When TaWReP3 [Cm] is calculated with PET-OMAD-S (machine-learned potential), the Hill-averaged shear modulus G_H is 112.8 GPa, the Hill-averaged Young's modulus is 291.4 GPa, the Poisson's ratio (Voigt–Reuss–Hill average) is 0.292, the polycrystalline P-wave velocity is 5.577 km s⁻¹, the shear sound speed (polycrystalline) is 3.025 km s⁻¹ and the elastic-constant Debye temperature T_D is 412.5 K. When PbAl2SnO6 [R32] is calculated with GGA-PBEsol (remark: doubtful), the near-Fermi-level density of states (DOS, window half-width ≈ 0.2 eV) is 0.087 states/eV per atom. We ran GGA-PBE on zinc-blende Si0.5Ge0.5 [F-43m] and found that its Hill-averaged shear modulus G_H is 55.32 GPa, its Hill-averaged Young's modulus is 133.1 GPa and its structural energy difference relative to the P3m1 form is -8.51 meV/atom. We ran r²SCAN on Na3VF7 [P4/mbm] and found that its largest atomic spin magnetic moment is 0.960 Bohr magnetons. When NiCuIn3 [P3m1] (ε = -1.5% along [1-100], all other strain components zero) is calculated with PET-OMat-S (machine-learned potential), the energy difference ΔE with respect to the unstrained lattice is 1.517 meV/atom and the σ (uniaxial, tension positive) is -1.754 GPa. When cubic SrZrO3 [Pm-3m] (at 7.5 GPa) is calculated with LDA, the effective mass of electrons is 0.46 mₑ. When Ag2InTaO5 [P4mm] (under 15 GPa) is calculated with PET-OMAD-S (machine-learned potential), the volume per atom is 12.6 Å3/atom. We ran LDA on PrFe2GaP [I4mm] (remark: doubtful) and found that its unit-cell parameter a is 3.931 Å, its cell parameter along the c axis is 9.802 Å, its ρ is 7.745 g/cm^3 and its average nearest-neighbor distance ⟨d_NN⟩ is 2.376 Å. We ran PET-OMat-S (machine-learned potential) on WTi3Si4 [Pm] (uniaxial strain ∥ [100]: -0.5%) and found that its volume per atom is 14.6 Å3/atom. When ordered Sc0.5Al0.5N [R-3m] is calculated with TPSS, the formation energy is -1.60 eV atom⁻¹. We ran GGA-PBEsol on ordered PbSnS1.2Te0.8 [Cm] and found that its formation energy is -0.40 eV atom⁻¹. We ran rev-vdW-DF2 on CdSn3S4 [P4mm] (under 4 GPa) and found that its near-Fermi-level density of states (DOS, window half-width ≈ 0.2 eV) is 0.231 states/eV per atom. We ran GGA-PBEsol on KCaZrBiO6 [F-43m] (on the lattice of KCaZrNbO6) (remark: without LO-TO splitting) and found that its highest Γ-point phonon frequency is 888 1/cm. We ran GLLB-SC on ScN [P6_3/mmc] (biaxial ε_∥ = +1.5%, (0001) plane) and found that its directionally averaged hole effective mass (harmonic mean) is 0.387 mₑ. We ran r2SCAN+D3(BJ) on CdSSe4 [Pmn21] (+1.6% uniaxial strain along [100]) and found that its directionally averaged hole effective mass (harmonic mean) is 0.537 mₑ, its energy difference ΔE with respect to the unstrained lattice is 1.139 meV/atom and its σ (uniaxial, tension positive) is 0.754 GPa. When Pb2SnTiO6 [P4/mmm] is calculated with GGA-PBE, the unit-cell parameter a is 4.054 Å, the cell parameter along the c axis is 8.052 Å, the ρ is 8.496 g/cm^3, the average nearest-neighbor distance ⟨d_NN⟩ is 2.156 Å and the minimum pair distance r_min around Pb sites is 2.801 Å. When In2PSb [R3m] is calculated with GGA-PBEsol, the near-Fermi-level density of states (DOS, window half-width ≈ 0.2 eV) is 0.063 states/eV per atom. When WMoS3Se [P3m1] is calculated with rev-vdW-DF2, the calculated smallest direct gap is 1.585 eV. When ordered Zr0.5Ti0.5Si [Pmn2_1] (biaxial ε_∥ = -0.5%, (001) plane) is calculated with GGA-PBE, the volume per atom is 16.2 Å3/atom. We ran GGA-PBE on Al2InGaO6 [P-6m2] and found that its formation energy is -2.00 eV atom⁻¹. When RuAl2 [P-3m1] (using the CoAl2 cell parameters) is calculated with GGA-PBE, the near-Fermi-level density of states (DOS, window half-width ≈ 0.2 eV) is 0.615 states/eV per atom and the mean magnitude of the group velocity on the Fermi surface is 4.887 10⁵ m/s. We ran MACE-MPA-0 (machine-learned potential) on orthorhombic FeSe2 (uniaxial strain ∥ [001]: +1.5%) and found that its energy difference ΔE with respect to the unstrained lattice is 1.442 meV/atom and its σ (uniaxial, tension positive) is 1.944 GPa. We ran PBE+D3(BJ) on Li7AgO4 [P-43m] and found that its volume per atom is 9.2 Å3/atom. We ran HSE06@PBE on a nanosheet of ordered W0.5Mo0.5Te2 (-0.75% in-plane uniaxial strain perpendicular to the shortest lattice vector) and found that its ionization potential is 4.86 eV. We ran GGA-PBEsol on CuInAl [F-43m] (using the AuInAl cell parameters) and found that its near-Fermi-level density of states (DOS, window half-width ≈ 0.2 eV) is 0.367 states/eV per atom and its mean magnitude of the group velocity on the Fermi surface is 11.54 10⁵ m/s. We ran GGA-PBE on Cs2LiLaBr6 [Fm-3m] (on the lattice of Cs2LiLaI6) and found that its average nearest-neighbor distance ⟨d_NN⟩ is 3.288 Å and its avg. NN distance at the Br site (2 neighbors) is 3.081 Å. We ran GGA-PBEsol on MoGeSi [Cmcm] (remark: doubtful) and found that its near-Fermi-level density of states (DOS, window half-width ≈ 0.2 eV) is 0.122 states/eV per atom. We ran GGA-PBEsol on InBN2 [P3m1] and found that its lowest zone-center optical phonon frequency (negative if imaginary) is 20.93 1/cm. When IrPt3Ni4Si8 [Pm] (+1.6% uniaxial strain along [100]) is calculated with GGA-PBEsol, the near-Fermi-level density of states (DOS, window half-width ≈ 0.4 eV) is 0.278 states/eV per atom, the energy difference ΔE with respect to the unstrained lattice is 2.575 meV/atom and the σ (uniaxial, tension positive) is 3.731 GPa. We ran r²SCAN on YSc4N5 [I4/mmm] and found that its volume per atom is 12.1 Å3/atom. We ran GGA-PBE on ordered MgS0.8Se0.2 [R3m] and found that its effective mass of electrons is 0.24 mₑ. Experiment gives PbTiO3 (P4mm) a volume of 12.67 Å³/atom (158 K, diffraction). When tetragonal PbTiO3 [P4mm] is calculated with SevenNet-l3i5+D3(BJ) (machine-learned potential), the volume per atom is 12.9 Å3/atom.